La3GaI3 [I4132] / r2SCAN+rVV10 / bulk modulus K 32 GPa
SrYCuTe3 [P21/m, #11] / r2SCAN+rVV10 / bulk modulus K 41 GPa
ZrTa2Te6 [C2/m, #12] / r2SCAN+rVV10 / bulk modulus K 32 GPa
Nb4CS5 [C2/m, #12] / r²SCAN / bulk modulus K 90 GPa
C12H8Cl2MnN4 [P21/c, #14] / r2SCAN+rVV10 / bulk modulus K 16 GPa
Zr4RhSi [I422] / r²SCAN / bulk modulus K 132 GPa
CuGa4 [Cmmm, #65] / r²SCAN / bulk modulus K 78 GPa
Cs2KAsO4 [P21/m, #11] / r²SCAN / bulk modulus K 30 GPa
LaIr2Si [Cmcm, #63] / r²SCAN / bulk modulus K 170 GPa
sodium silicide (NaSi) [C2/c, #15] / r²SCAN / bulk modulus K 20 GPa [expt.: bulk modulus = 24 GPa (powder, Murnaghan equation of state)]
BaCaAuBi [F-43m, #216] / r2SCAN+rVV10 / bulk modulus K 40 GPa
Ta5AlB2 [I4/mcm, #140] / r²SCAN / bulk modulus K 229 GPa
Sr6Bi2AsP [P21/c] / r2SCAN+rVV10 / bulk modulus K 34 GPa
hexagonal sodium bismuthide [P63/mmc, #194] / r2SCAN+rVV10 / bulk modulus K 20 GPa
Y3Ru2Ga [P4/mmm, #123] / r²SCAN / bulk modulus K 97 GPa
NbCrB3 [Cmcm, #63] / r²SCAN / bulk modulus K 250 GPa
monoclinic strontium iron tungstate / r2SCAN+U / bulk modulus K 143 GPa
FeRu6Al5 [Immm, #71] / r²SCAN / bulk modulus K 225 GPa
MnPd2Cu [I4/mmm] / r²SCAN / bulk modulus K 155 GPa
Mg3Pd12In [P4/mmm, #123] / r²SCAN / bulk modulus K 148 GPa
Sc6Ir5 [Immm, #71] / r²SCAN / bulk modulus K 149 GPa
LaCu2Zn [R-3m, #166] / r²SCAN / bulk modulus K 76 GPa
Ta5Ge3C [P63/mcm] / r²SCAN / bulk modulus K 216 GPa
La3Pd4Ge2Si2 [Immm, #71] / r²SCAN / bulk modulus K 105 GPa